According to DFT (r2SCAN), BaMgAlSn2 in I-4m2 (+0.75% shear strain between [001] and [100]) has a lowest optical phonon at the zone centre (negative if imaginary) of 45.28 cm⁻¹.
According to DFT (LDA), Ge4SSeTe2 in Pm, monoclinic has a lowest optical phonon at the zone centre (negative if imaginary) of 27.00 cm⁻¹.
According to DFT-PBEsol, TiMg6O8 in Fm-3m, cubic (+1.5% uniaxial strain along [001]) has a lowest optical phonon at the zone centre (negative if imaginary) of 182.5 cm⁻¹.
According to DFT (LDA), Ca2Si (dicalcium silicide) in Fm-3m, cubic has a lowest optical phonon at the zone centre (negative if imaginary) of 194.1 cm⁻¹.
At the DFT (r2SCAN) level, Sr6STeSe4 in C2/m shows a lowest optical phonon at the zone centre (negative if imaginary) of 80.31 cm⁻¹, a mean electronic relative permittivity of 4.751 and a long-wavelength refractive index (mean over directions) of 2.180.
At the DFT-PBEsol level, Be4Se3O in P-43m, cubic shows a lowest optical phonon at the zone centre (negative if imaginary) of 143.8 cm⁻¹, a mean electronic relative permittivity of 6.194, a long-wavelength refractive index (mean over directions) of 2.489 and a birefringence (extraordinary less ordinary index) of 0.000.
According to hybrid DFT (HSE06), TlNiSc2 in P4/mmm, tetragonal has a lowest optical phonon at the zone centre (negative if imaginary) of 77.26 cm⁻¹.
At the MACE-MPA-0 (machine-learned potential) level, Al4N3P in P3m1, trigonal (at 3 GPa) shows a lowest optical phonon at the zone centre (negative if imaginary) of 102.0 cm⁻¹.
According to DFT-PBEsol, RbCsHOCl in P1, triclinic (-0.75% biaxial strain in the (001) plane) has a lowest optical phonon at the zone centre (negative if imaginary) of 31.63 cm⁻¹.
According to DFT-PBEsol, SrBa2As2 in P-3m1, trigonal (+1.5% biaxial strain in the (0001) plane) has a lowest optical phonon at the zone centre (negative if imaginary) of 70.24 cm⁻¹.
According to hybrid DFT (HSE06), ZrMoZn4 in F-43m has a lowest optical phonon at the zone centre (negative if imaginary) of 94.86 cm⁻¹.
At the hybrid DFT (HSE06) level, ZnMo6Si in Pm-3, cubic shows a lowest optical phonon at the zone centre (negative if imaginary) of 161.7 cm⁻¹.
At the DFT-PBEsol level, ScRu2GeP in I4mm shows a lowest optical phonon at the zone centre (negative if imaginary) of 129.9 cm⁻¹.
At the DFT-PBEsol level, ZnCuAgSiTe4 in I-4, tetragonal shows a lowest optical phonon at the zone centre (negative if imaginary) of 41.44 cm⁻¹, a mean lattice thermal conductivity at 300 K of 3.469 W/(m K), a lattice thermal conductivity across the c axis at 300 K of 3.680 W/(m K), a lattice thermal conductivity along the c axis at 300 K of 3.046 W/(m K) and a mean lattice thermal conductivity at 300 K with a single isotope of each element of 3.520 W/(m K).
According to PET-OMat-S (machine-learned potential), PbSnS2 in R-3m has a lowest optical phonon at the zone centre (negative if imaginary) of -26.19 cm⁻¹.
According to MACE-MPA-0+D3(BJ) (machine-learned potential), Lu2S2BrI in Pmm2, orthorhombic has a lowest optical phonon at the zone centre (negative if imaginary) of 42.30 cm⁻¹.
According to DFT (LDA), ZrTeS4 in P2/m, monoclinic (+1.8% shear strain between [100] and [010]) has a lowest optical phonon at the zone centre (negative if imaginary) of 54.96 cm⁻¹.
At the SevenNet-l3i5+D3(BJ) (machine-learned potential) level, α-Bi2SeO5 shows a lowest optical phonon at the zone centre (negative if imaginary) of -41.07 cm⁻¹.
At the DFT (r2SCAN) level, SrIr5 in P6/mmm shows a lowest optical phonon at the zone centre (negative if imaginary) of -40.81 cm⁻¹.
At the DFT-PBEsol level, BaSrGa4O8 in P-31m shows a lowest optical phonon at the zone centre (negative if imaginary) of -80.87 cm⁻¹, a mean electronic relative permittivity of 3.552, a long-wavelength refractive index (mean over directions) of 1.885 and a birefringence (extraordinary less ordinary index) of -0.070.
At the DFT (r2SCAN) level, PdCsI3 in C2/m, monoclinic shows a lowest optical phonon at the zone centre (negative if imaginary) of 20.43 cm⁻¹.
At the hybrid DFT (HSE06) level, CuPS in Pmn21 shows a lowest optical phonon at the zone centre (negative if imaginary) of 90.54 cm⁻¹.
At the DFT-PBEsol level, Nb2CSi in Pmm2, orthorhombic shows a lowest optical phonon at the zone centre (negative if imaginary) of 121.7 cm⁻¹.
According to DFT-PBEsol, MoScN3 in Ama2, orthorhombic (+1.5% biaxial strain in the (100) plane) has a lowest optical phonon at the zone centre (negative if imaginary) of 97.53 cm⁻¹.
At the hybrid DFT (HSE06) level, AlZn2 in Cmmm, orthorhombic (on the lattice of Ag2Al) shows a lowest optical phonon at the zone centre (negative if imaginary) of 50.56 cm⁻¹.
According to DFT-PBEsol, monoclinic cobalt diarsenide (+1% uniaxial strain along [010]) has a lowest optical phonon at the zone centre (negative if imaginary) of 100.9 cm⁻¹, a mean lattice thermal conductivity at 300 K of 25.28 W/(m K) and a mean lattice thermal conductivity at 300 K with a single isotope of each element of 25.28 W/(m K). Measurements on unstrained CoAs2 (P21/c) find a thermal conductivity of 11.7 W/(m K) (polycrystal, 300 K, total thermal conductivity).
At the DFT (r2SCAN) level, PtTe in R3m, rhombohedral shows a lowest optical phonon at the zone centre (negative if imaginary) of 76.84 cm⁻¹.
According to DFT-PBEsol, PbZn3Se2Te2 in Cm has a lowest optical phonon at the zone centre (negative if imaginary) of 24.62 cm⁻¹.
At the DFT-PBEsol level, Ti4Ni4In2SbP in I-4 shows a lowest optical phonon at the zone centre (negative if imaginary) of 101.8 cm⁻¹.
According to SevenNet-l3i5 (machine-learned potential), Sn4SSe2Te in P4/mmm, tetragonal has a lowest optical phonon at the zone centre (negative if imaginary) of -88.12 cm⁻¹.
According to SevenNet-0 (machine-learned potential), InNa2Gd3S6 in C2/m, monoclinic has a lowest optical phonon at the zone centre (negative if imaginary) of 53.25 cm⁻¹.
According to hybrid DFT (HSE06), MgB2SiO6 in R-3, rhombohedral has a lowest optical phonon at the zone centre (negative if imaginary) of 287.2 cm⁻¹.